Crystal; Space group; Functional; Formation energy [eV atom⁻¹]; experiment
Heusler Co₂MnSn; -; r2SCAN; -0.1; formation enthalpy = -62.5 kJ/mol (give or take 0.029, at 298 K, by direct synthesis calorimetry)
ZnB4P4; R-3m; r2SCAN; -0.3; -